Crystal & Symmetry & Case & Functional & Volume per atom [Å³/atom] & expt. \\
\hline
Sc₂InGaN₄ & Pmmm & - & DFT (PBE) & 11.6 & - \\
CuZnO2 & P3m1 & - & DFT (LDA) & 11.0 & - \\
AlGa₂P₃ & Imm2 & - & GFN1-xTB (tight binding) & 22.1 & - \\
LuNbO4 & P-4m2 & - & DFT (PBE) & 11.2 & - \\
cubic ZnTe & - & (110)-plane biaxial strain: -3% & SevenNet-l3i5 (machine-learned potential) & 28.5 & unstrained ZnTe (F-43m): volume 28.22 Å³/atom (diffraction) \\
PdAuSn4Sb4 & C222 & +2.4% uniaxial strain along [010] & MACE-MPA-0 (machine-learned potential) & 26.4 & - \\
Sc₂InAlN₄ & C2/m & - & DFT (PBEsol) & 10.9 & - \\
Au₃Al & Pm3̄m & - & PET-OMAD-S (machine-learned potential) & 16.4 & - \\
Ba2ZrSi2O8 & P4bm & -1.5% biaxial strain in the (001) plane & PET-MAD-S 1.6 (machine-learned potential) & 15.1 & - \\
C & R-3 & at 2.5 GPa & GFN1-xTB (tight binding) & 5.4 & C (Fd-3m) at ambient pressure: volume 5.67 Å³/atom (323 K, diffraction) \\
Sc₂TeSe & P3m1 & (0001)-plane biaxial strain: +1.6% & PBE+D3(BJ) & 24.3 & - \\
h-BN & P63/mmc & +1% uniaxial strain along [0001] & r²SCAN+rVV10 & 8.9 & unstrained BN (P63/mmc): volume 9.04 Å³/atom (diffraction) \\
t-HfO₂ & - & - & PET-MAD-S 1.6 (machine-learned potential) & 11.1 & HfO2 (P21/c): volume 11.53 Å³/atom (diffraction) \\
TaNbP₂ & P6̄m2 & pressure: 3 GPa & DFT (PBEsol) & 15.5 & - \\
YNi₂P₂ & I4/mmm & - & PET-OMat-S (machine-learned potential) & 14.1 & - \\
BaSrHf2O6 & P4/mmm & -2% biaxial strain in the (001) plane & PET-OMAD-S (machine-learned potential) & 13.6 & - \\